Computed values

Experimentally, unstrained LaN (B1, Fm-3m) has a Debye temperature of 300 K (calorimetric, computed per mole of metal atoms only, low-temperature specific heat). Within GGA-PBE, lanthanum mononitride (Fm-3m) (cell parameters taken from TmN) is found to have a polycrystalline Poisson's ratio ν (Hill average) of 0.389, an isotropic aggregate V$_{P}$ of 6.564 km/s, a transverse acoustic velocity v$_{T}$ in polycrystalline form of 2.796 km/s and a Debye temperature from elastic constants of 390.0 K. As measured, Sn (I41/amd) has a Poisson's ratio of 0.33 (293 K, annealed). Within PBEsol+D3(BJ), Sn (Pm-3m) is found to have a polycrystalline Poisson's ratio ν (Hill average) of 0.371. cubic strontium manganese trioxide was studied in GGA-PBEsol (remark: not the ground state), where its polycrystalline Poisson's ratio ν (Hill average) equals 0.246, its isotropic aggregate V$_{P}$ equals 7.629 km/s, its transverse acoustic velocity v$_{T}$ in polycrystalline form equals 4.425 km/s and its Debye temperature from elastic constants equals 659.7 K. zinc-blende GaBi (F-43m) was studied in PBEsol+D3, where its polycrystalline Poisson's ratio ν (Hill average) equals 0.294, its isotropic aggregate V$_{P}$ equals 3.179 km/s, its transverse acoustic velocity v$_{T}$ in polycrystalline form equals 1.718 km/s and its Debye temperature from elastic constants equals 181.6 K. MgAg$_{2}$ (Fd-3m) was studied in r²SCAN, where its polycrystalline Poisson's ratio ν (Hill average) equals 0.348, its isotropic aggregate V$_{P}$ equals 4.078 km/s, its transverse acoustic velocity v$_{T}$ in polycrystalline form equals 1.970 km/s and its Debye temperature from elastic constants equals 245.8 K. Within BLYP, BaTaO$_{3}$ (Pm-3m) is found to have a polycrystalline Poisson's ratio ν (Hill average) of 0.276, an isotropic aggregate V$_{P}$ of 5.803 km/s, a transverse acoustic velocity v$_{T}$ in polycrystalline form of 3.227 km/s and a Debye temperature from elastic constants of 438.8 K. In experiments on GaP (F-43m), the Poisson's ratio is 0.307 (zincblende), the microindentation hardness is 9.2 GPa (300 K), the longitudinal speed of sound is 6.32 km/s (298 K), the transverse speed of sound is 3.75 km/s and the Debye temperature is 445 K (cubic, 300 K). gallium monophosphide was studied in GGA-PBE, where its polycrystalline Poisson's ratio ν (Hill average) equals 0.227, its theoretical Vickers hardness (H$_{v}$, empirical model) equals 7.732 GPa, its isotropic aggregate V$_{P}$ equals 6.009 km/s, its transverse acoustic velocity v$_{T}$ in polycrystalline form equals 3.572 km/s and its Debye temperature from elastic constants equals 428.0 K. Within WC, SrSnO3 (Pm-3m) (on the lattice of SrTiO3) is found to have a polycrystalline Poisson's ratio ν (Hill average) of 0.298, an isotropic aggregate V$_{P}$ of 7.903 km/s, a transverse acoustic velocity v$_{T}$ in polycrystalline form of 4.237 km/s and a Debye temperature from elastic constants of 618.2 K. K2NiF6 (Fm-3m) was studied in GGA-PBE, where its polycrystalline Poisson's ratio ν (Hill average) equals 0.285, its isotropic aggregate V$_{P}$ equals 3.359 km/s, its transverse acoustic velocity v$_{T}$ in polycrystalline form equals 1.843 km/s and its Debye temperature from elastic constants equals 244.1 K. Within r²SCAN, Ag$_{2}$Y (Fd-3m) (cell parameters taken from Li$_{2}$Y) is found to have a polycrystalline Poisson's ratio ν (Hill average) of 0.358, an isotropic aggregate V$_{P}$ of 2.875 km/s, a transverse acoustic velocity v$_{T}$ in polycrystalline form of 1.353 km/s and a Debye temperature from elastic constants of 156.4 K. In the lab, BaZrO3 (Pm-3m) shows a Poisson's ratio of 0.237 (polycrystal, 96% dense, 298 K) and a Debye temperature of 544 K (from elastic constants, ultrasonic pulse echo). Within LDA, cubic BaZrO3 (Pm-3m) (started as Pm-3m) is found to have a polycrystalline Poisson's ratio ν (Hill average) of 0.253, an isotropic aggregate V$_{P}$ of 6.998 km/s, a transverse acoustic velocity v$_{T}$ in polycrystalline form of 4.026 km/s and a Debye temperature from elastic constants of 548.0 K. aluminate sodalite Cd$_{4}$Al$_{6}$O$_{12}$S was studied in GGA-PBE, where its polycrystalline Poisson's ratio ν (Hill average) equals 0.345, its isotropic aggregate V$_{P}$ equals 6.062 km/s, its transverse acoustic velocity v$_{T}$ in polycrystalline form equals 2.951 km/s and its Debye temperature from elastic constants equals 395.5 K. Measurements on GaN (F-43m) find a Knoop hardness of 1830 kgf/mm², or 17.95 GPa (zincblende). Measurements on GaN (P63mc) find a Poisson's ratio of 0.255 (isotropic average of measured elastic constants), a longitudinal speed of sound of 7.8 km/s (from the single-crystal elastic constants), a transverse speed of sound of 4.444 km/s (single crystal, average of measured single-crystal elastic constants) and a Debye temperature of 653 K (single crystal, from elastic constants, average of measured single-crystal elastic constants). zinc-blende gallium mononitride (F-43m) was studied in GGA-PBE, where its polycrystalline Poisson's ratio ν (Hill average) equals 0.253, its theoretical Vickers hardness (H$_{v}$, empirical model) equals 15.17 GPa, its isotropic aggregate V$_{P}$ equals 7.214 km/s, its transverse acoustic velocity v$_{T}$ in polycrystalline form equals 4.148 km/s and its Debye temperature from elastic constants equals 600.7 K. Sc3AlN (Pm-3m) was studied in LDA, where its polycrystalline Poisson's ratio ν (Hill average) equals 0.190, its isotropic aggregate V$_{P}$ equals 8.372 km/s, its transverse acoustic velocity v$_{T}$ in polycrystalline form equals 5.182 km/s and its Debye temperature from elastic constants equals 670.8 K. Within GGA-PBE, Li$_{6}$MnCl$_{8}$ (Fm-3m) is found to have a polycrystalline Poisson's ratio ν (Hill average) of 0.257, an isotropic aggregate V$_{P}$ of 4.714 km/s, a transverse acoustic velocity v$_{T}$ in polycrystalline form of 2.698 km/s and a Debye temperature from elastic constants of 336.8 K. Within GGA-PBEsol, Ti$_{2}$CrPt (Fm-3m) is found to have a polycrystalline Poisson's ratio ν (Hill average) of 0.333, an isotropic aggregate V$_{P}$ of 5.542 km/s, a transverse acoustic velocity v$_{T}$ in polycrystalline form of 2.772 km/s and a Debye temperature from elastic constants of 382.6 K. ScAs (Fm-3m) (on the lattice of ScSb) was studied in GGA-PBE, where its polycrystalline Poisson's ratio ν (Hill average) equals 0.150, its isotropic aggregate V$_{P}$ equals 4.246 km/s, its transverse acoustic velocity v$_{T}$ in polycrystalline form equals 2.725 km/s and its Debye temperature from elastic constants equals 302.5 K. As measured, Ge (Fd-3m) has a Poisson's ratio of 0.28, a Vickers hardness of 780 kgf/mm² (diamond), a longitudinal speed of sound of 5400 m/s, or 5.4 km/s, a transverse speed of sound of 3.26 km/s and a Debye temperature of 366 K (cubic, 300 K). germanium was studied in r²SCAN, where its polycrystalline Poisson's ratio ν (Hill average) equals 0.188, its theoretical Vickers hardness (H$_{v}$, empirical model) equals 8.564 GPa, its isotropic aggregate V$_{P}$ equals 5.290 km/s, its transverse acoustic velocity v$_{T}$ in polycrystalline form equals 3.278 km/s and its Debye temperature from elastic constants equals 379.2 K. Zr$_{4}$CN$_{3}$ (Pm-3m) (at a pressure of 7.5 GPa) was studied in r²SCAN, where its polycrystalline Poisson's ratio ν (Hill average) equals 0.235, its isotropic aggregate V$_{P}$ equals 8.573 km/s, its transverse acoustic velocity v$_{T}$ in polycrystalline form equals 5.046 km/s and its Debye temperature from elastic constants equals 728.0 K. Within GGA-PBE, AgLi (Pm-3m) (cell parameters taken from AgMg) is found to have a polycrystalline Poisson's ratio ν (Hill average) of 0.331. Experiment gives CdS (P63mc) a Poisson's ratio of 0.38 and a transverse speed of sound of 1.76 km/s. Experiment gives CdS (wurtzite, P63mc) a longitudinal speed of sound of 4.24 km/s and a Debye temperature of 215 K (calorimetric, low-temperature limit). rock-salt cadmium(II) sulfide (Fm-3m) was studied in r²SCAN, where its polycrystalline Poisson's ratio ν (Hill average) equals 0.298, its isotropic aggregate V$_{P}$ equals 4.774 km/s, its transverse acoustic velocity v$_{T}$ in polycrystalline form equals 2.561 km/s and its Debye temperature from elastic constants equals 311.8 K. When SiO2 (P41212) is measured, the Poisson's ratio is -0.164 (single crystal, Brillouin scattering). Within GGA-PBEsol, α-cristobalite silicon(IV) oxide (P4$_{1}$2$_{1}$2) (remark: doubtful) is found to have a polycrystalline Poisson's ratio ν (Hill average) of -0.229. Within r²SCAN, YGa$_{3}$ (Pm-3m) (cell parameters taken from YAl$_{3}$) is found to have a polycrystalline Poisson's ratio ν (Hill average) of 0.259, an isotropic aggregate V$_{P}$ of 4.490 km/s, a transverse acoustic velocity v$_{T}$ in polycrystalline form of 2.562 km/s and a Debye temperature from elastic constants of 317.2 K. Within GGA-PBEsol, BaSrHf₂O₆ (Fm3̄m) is found to have a polycrystalline Poisson's ratio ν (Hill average) of 0.242, an isotropic aggregate V$_{P}$ of 6.324 km/s, a transverse acoustic velocity v$_{T}$ in polycrystalline form of 3.688 km/s and a Debye temperature from elastic constants of 504.8 K. In experiments on SrHfO3 (orthorhombic perovskite, Pnma), the longitudinal speed of sound is 6118 m/s (ceramic, 298 K, 91% dense, ultrasonic pulse-echo), the transverse speed of sound is 3.531 km/s (ceramic, 298 K, 91% dense, ultrasonic pulse-echo) and the Debye temperature is 490 K (ceramic, from elastic constants, 91% dense, ultrasonic pulse-echo). cubic SrHfO3 (Pm-3m) was studied in GGA-PBE, where its polycrystalline Poisson's ratio ν (Hill average) equals 0.246, its isotropic aggregate V$_{P}$ equals 6.347 km/s, its transverse acoustic velocity v$_{T}$ in polycrystalline form equals 3.684 km/s and its Debye temperature from elastic constants equals 502.9 K. In the lab, InN (P63mc) shows a Debye temperature of 660 K (298 K). Within GGA-PBE, rock-salt indium mononitride is found to have a polycrystalline Poisson's ratio ν (Hill average) of 0.251, an isotropic aggregate V$_{P}$ of 5.910 km/s, a transverse acoustic velocity v$_{T}$ in polycrystalline form of 3.408 km/s and a Debye temperature from elastic constants of 478.6 K. Within GGA-PBEsol, zinc-blende SiGe is found to have a polycrystalline Poisson's ratio ν (Hill average) of 0.222, a theoretical Vickers hardness (H$_{v}$, empirical model) of 8.361 GPa, an isotropic aggregate V$_{P}$ of 6.308 km/s, a transverse acoustic velocity v$_{T}$ in polycrystalline form of 3.772 km/s and a Debye temperature from elastic constants of 447.0 K. KBaPbNbO$_{6}$ (F-43m) was studied in GGA-PBEsol, where its polycrystalline Poisson's ratio ν (Hill average) equals 0.263, its isotropic aggregate V$_{P}$ equals 6.155 km/s, its transverse acoustic velocity v$_{T}$ in polycrystalline form equals 3.491 km/s and its Debye temperature from elastic constants equals 477.7 K. Measurements on RbF (Fm-3m) find a Poisson's ratio of 0.303 (rock salt, single crystal, 300 K, Hill average from single-crystal constants, ultrasonic pulse), a longitudinal speed of sound of 3.416 km/s (rock salt, 295 K, Hill average of single-crystal constants, ultrasonic pulse), a transverse speed of sound of 1.828 km/s (rock salt, 295 K, Hill average of single-crystal constants, ultrasonic pulse) and a Debye temperature of 228 K. rock-salt RbF (Fm-3m) was studied in GGA-PBE, where its polycrystalline Poisson's ratio ν (Hill average) equals 0.275, its isotropic aggregate V$_{P}$ equals 3.419 km/s, its transverse acoustic velocity v$_{T}$ in polycrystalline form equals 1.905 km/s and its Debye temperature from elastic constants equals 219.9 K. half-Heusler lithium zinc arsenide was studied in PBEsol+D3, where its polycrystalline Poisson's ratio ν (Hill average) equals 0.214, its isotropic aggregate V$_{P}$ equals 4.961 km/s, its transverse acoustic velocity v$_{T}$ in polycrystalline form equals 2.992 km/s and its Debye temperature from elastic constants equals 386.0 K. Experimentally, HfC (Fm-3m) has a Poisson's ratio of 0.17 (rock salt) and a Debye temperature of 553 K (from elastic constants, per gram-atom basis, average or preferred value). rock-salt hafnium(IV) carbide (Fm-3m) was studied in r²SCAN, where its polycrystalline Poisson's ratio ν (Hill average) equals 0.189, its isotropic aggregate V$_{P}$ equals 6.385 km/s, its transverse acoustic velocity v$_{T}$ in polycrystalline form equals 3.953 km/s and its Debye temperature from elastic constants equals 560.1 K. Within PBEsol+D3(BJ), Cd$_{3}$ZnS$_{4}$ (P-43m) is found to have a polycrystalline Poisson's ratio ν (Hill average) of 0.372, an isotropic aggregate V$_{P}$ of 4.471 km/s, a transverse acoustic velocity v$_{T}$ in polycrystalline form of 2.020 km/s and a Debye temperature from elastic constants of 239.7 K.